With DFT (PBE), we obtain for hafnium tantalum carbide (HfTaC₂) in R3̄m, rhombohedral (-1.5% biaxial strain in the (0001) plane) a volume of 11.6 Å³ per atom.

With DFT (PBE), we obtain for a sheet of PbSe a calculated smallest direct gap of 1.251 eV.

Calculations on GaBAs₂ in P4̄m2, tetragonal (on the lattice of GaBP2) with DFT-LDA yield a calculated band gap of 0.00 eV.

Calculations on tungsten chromium nitride (W₃CrN₄) in P3m1, trigonal (on the lattice of W3MoN4) with DFT (PBE) (remark: doubtful) yield a density of states within about 0.2 eV of the Fermi level of 0.571 states/eV per atom and a largest spin moment on one atom of 1.880 μB.

With HSE03, we obtain for a two-dimensional structure of indium telluride (InTe) (+1% biaxial strain in its plane) a calculated smallest direct gap of 1.694 eV.

With BLYP, we obtain for hafnium vanadium oxide (HfV₃O₈) in Pmmm, orthorhombic a density of states within about 0.4 eV of the Fermi level of 0.547 states/eV per atom, a spin polarisation near the Fermi level of 97.58 % and a largest spin moment on one atom of 1.090 μB.

Calculations on hexagonal diamond Si in P6₃/mmc, hexagonal with GW (G0W0@PBE) yield a calculated band gap of 0.95 eV. In experiments on it, the band gap is 1.2 eV (4-layer polytype, optical transmission).

Calculations on the Ni-Al compound NiAl₇ in Cmmm, orthorhombic with DFT (r2SCAN) yield a density of states within about 0.2 eV of the Fermi level of 0.368 states/eV per atom.

With HSEsol, we obtain for SrFe₂P₄O₁₄ in P1̄, triclinic (spins ferromagnetic) a calculated band gap of 3.61 eV.

With DFT (PBEsol), we obtain for aluminum gallium oxide (AlGaO₃) in R3c, rhombohedral (-1% biaxial strain in the (11-20) plane) a lattice constant a of 4.862 Å, a lattice constant c of 13.07 Å, a density of 5.343 g/cm³, a mean distance to the nearest neighbour of 1.875 Å, a shortest distance from Ga to its first shell of neighbours of 1.902 Å and a longest distance from Ga to its first shell of neighbours of 2.101 Å.

With DFT (PBE), we obtain for the La-Zn compound La₂Zn₁₇ in R3̄m, rhombohedral (+0.75% uniaxial strain along [1-100]) a mean transverse strain of -0.164 %.

Calculations on HfZr3N4 in C2/m with DFT (r2SCAN) yield a density of states within about 0.4 eV of the Fermi level of 0.304 states/eV per atom.

With EAM (force field), we obtain for Fe6Co5Ni in Cmmm (-0.5% biaxial strain in the (001) plane) a volume of 11.4 Å³ per atom.

Calculations on SiGe in P63mc (-4.5% biaxial strain in the (11-20) plane, other dimensions held) with PET-OMAD-S (machine-learned potential) (remark: without LO-TO splitting) yield a top optical phonon of 532 cm⁻¹. In the lab, Si0.5Ge0.5 (diamond-type random alloy, Fd-3m) shows a highest zone-centre phonon of 490 cm⁻¹ (film, 300 K, Raman scattering).

With TPSS, we obtain for Ta3NbC4 in C2/m a density of states within about 0.2 eV of the Fermi level of 0.334 states/eV per atom.

With DFT (r2SCAN), we obtain for perovskite YCrO₃ (-1% biaxial strain in the (100) plane) (remark: not the ground state) a longest distance from Y to its first shell of neighbours of 2.620 Å and a strain normal to the (100) plane of 0.885 %.